| crystal | symmetry | theory | volume [Å³/atom] | lab value |
|---|---|---|---|---|
| alpha-GaPO4 | P3121 | r2SCAN | 12.8 | volume = 12.60 Å³/atom (173 K, diffraction) |